Calculated properties

* L12 Ag3Au: WC ΔEf -0.04 eV per atom
* zinc-blende ZnS (space group F-43m), (110) surface, 15.1 Å film: optB88-vdW IP 6.26 eV [measured: ionisation energy 7.5 eV ((110) face, photoemission)]
* GaNbO4 (space group C2/m): PBEsol shortest interatomic distance d_min 1.798 Å
* ordered Ge0.5Si0.5O2 (space group I41md), (110) slab, 6.5 Å film: PBE IP 8.45 eV
* La2B4O8BrCl (space group P1): r²SCAN (remark: doubtful) hole effective mass mh* harmonically averaged over directions 2.088 mₑ
* MoCrO4 (space group Cmmm), (100) slab, 6.5 Å film: PBE (remark: not the ground state) average DOS within approximately ±0.2 eV of the Fermi level 0.562 states/eV per atom, DOS spin polarization near EF 79.51 %, highest spin magnetic moment among all atomic sites 2.374 μ_B
* ZrV2O6H2 (space group P-3m1), sheet, 1 layer: PBE+D3(BJ) vertical distance between the top and bottom atoms 6.573 Å, a-axis length 5.776 Å
* ordered GeS0.5Se0.5 (space group Pmc21), 2D sheet, 1 layer: PET-OMAD-S (machine-learned potential) (remark: doubtful: it includes the strain energy of another functional's geometry) ΔEf -0.19 eV per atom
* LiAgCl2 (space group P4/mmm): MACE-MPA-0+D3(BJ) (machine-learned potential) mixing enthalpy with respect to Fm-3m LiCl and Fm-3m AgCl 43.48 meV atom⁻¹
* TiRuO4 (space group Cmmm), (010) slab, 6.7 Å film: PBE surface energy 0.47 J m⁻²
* CaPdBr6 (space group R-3), iridium-for-palladium substitution, 1 in 4: PBE a-axis length 6.720 Å, lattice constant c 18.43 Å, ⟨dNN⟩ (dopant site, 6-fold coordination) 2.496 Å, change in average atomic volume -0.145 %
* CuAl (space group Pm-3m): PBE average DOS within approximately ±0.4 eV of the Fermi level 0.322 states/eV per atom
* PtPdSi (space group I-4m2): PBEsol ΔEf -0.72 eV per atom
* ordered Mg0.25Zn0.75Te (space group P-43m), neutral hydrogen interstitial, 32-atom cell: HSEsol highest spin magnetic moment among all atomic sites 0.223 μ_B
* CeRu2Si2 (space group I4/mmm): PBE calculated energy gap 0.00 eV [measured: band gap 0 eV (tetragonal, a metal, no gap)]
* W2MoS4Se2, neutral selenium-on-tungsten antisite defect (next to 4 S and 2 Se) in a sheet, 27-atom cell, from the pure elements: PBE (remark: doubtful: it includes the strain energy of another functional's geometry) defect formation enthalpy ΔHf 6.50 eV
* MoSeTe (space group C2/m), 2D sheet, 1 layer: LDA ΔEf -0.39 eV per atom
* InScSe3 (space group P63/mmc): PBEsol volume per atom 26.1 Å³ per atom
* ThCr2Si2-type BaCo2As2 (space group I4/mmm), (101) slab, 3.8 Å film: PBE average DOS within approximately ±0.2 eV of the Fermi level 0.777 states/eV per atom, DOS spin polarization near EF -56.74 %, highest spin magnetic moment among all atomic sites 0.893 μ_B
* NbP (space group I41md), (110) surface, 4.7 Å film: PW91 work function φ 4.70 eV
* zinc blende ZnTe, (110) slab, 19.7 Å film: r²SCAN (remark: doubtful: it includes the strain energy of another functional's geometry) surface energy 0.33 J m⁻² [measured: surface energy 0.56 J/m² ((110) face, fracture energy, fracture experiments)]
* Pb2ZrTiO6 (space group Amm2): MACE-MPA-0+D3(BJ) (machine-learned potential) volume per atom 13.9 Å³ per atom
* AgP2 (space group P21/c), (001) slab, 14.2 Å film: MACE-MPA-0+D3(BJ) (machine-learned potential) surface energy 1.20 J m⁻²
* TiVS2, film with its surfaces parallel to the (010) planes, about 12 Å thick (on the ordered crystal's own axes), with Cr for the outermost Ti: PBEsol (remark: doubtful) average DOS within approximately ±0.2 eV of the Fermi level 0.589 states/eV per atom, DOS spin polarization near EF 9.55 %, highest spin magnetic moment among all atomic sites 2.341 μ_B